Calculated properties

rVV10 predicts that NbSn2PtS8 (space group P2/m) has a mean density of states in a window of roughly ±0.4 eV centred on EF of 0.313 states/eV per atom, a polycrystalline shear modulus in the Voigt-Reuss-Hill approximation of 20.46 GPa, an aggregate Young's modulus Y (VRH) of 52.29 GPa and a Poisson's ratio νH in the Hill approximation of 0.278.
Measurements on LaVO3 (Pnma) find an ordered moment of 1.3 μB (distorted perovskite, for V, neutron scattering). DFT-PBEsol gives orthorhombic LaVO3 (remark: not the ground state) a mean density of states in a window of roughly ±0.4 eV centred on EF of 0.497 states/eV per atom, a DOS spin polarization near EF of 83.77 % and a maximum local spin moment of 1.493 μB.
DFT-PBEsol predicts that NiV2Se4 (space group P-1) (remark: doubtful: the average over energy may be far from the value at the Fermi level itself, and can even change the other way) has a mean density of states in a window of roughly ±0.4 eV centred on EF of 0.751 states/eV per atom.
r2SCAN+SOC gives Ti incorporated on the Sc sublattice (11-fold site) in Sc6RuP2 (space group P31m) (substitution level 1/18) a mean density of states in a window of roughly ±0.4 eV centred on EF of 0.876 states/eV per atom.
hybrid DFT (HSE06) gives Ni incorporated on the Mn sublattice in BaSrMn2O5 (space group P4/mmm) (substitution level 1/8) (remark: not the ground state; doubtful: the run may have ended in a false, metastable or unconverged electronic or spin state) a mean density of states in a window of roughly ±0.4 eV centred on EF of 0.092 states/eV per atom, a DOS spin polarization near EF of 100 %, a total spin magnetic moment of the cell of 27 μB and a maximum local spin moment of 3.446 μB.
HSE06+D3(BJ) predicts that Pt5Se7Te3 (space group P3m1) has a mean density of states in a window of roughly ±0.4 eV centred on EF of 0.223 states/eV per atom.
WC predicts that Zr6RuIn2 (space group P-62m) has a mean density of states in a window of roughly ±0.4 eV centred on EF of 1.141 states/eV per atom.
DFT (r2SCAN) gives a neutral vacancy on the vanadium sublattice (site 3 of 4) in Ta3V8Au (space group P3m1) (36-atom supercell) a mean density of states in a window of roughly ±0.4 eV centred on EF of 1.016 states/eV per atom.
DFT (r2SCAN) gives PdPtNi4B2 (space group Pm) a mean density of states in a window of roughly ±0.4 eV centred on EF of 0.703 states/eV per atom.
HISS predicts that Si incorporated on the As sublattice in La6As2P3Se (space group P-1) (substitution level 1/6) has a mean density of states in a window of roughly ±0.4 eV centred on EF of 0.144 states/eV per atom.
hybrid DFT (HSE06) predicts that Ti2MnFeRh2Al2 (space group P-4m2) has a mean density of states in a window of roughly ±0.4 eV centred on EF of 0.330 states/eV per atom, a DOS spin polarization near EF of 14.44 % and a maximum local spin moment of 3.703 μB.
r2SCAN-L predicts that HfNb3WC5 (space group R3m) has a mean density of states in a window of roughly ±0.4 eV centred on EF of 0.335 states/eV per atom.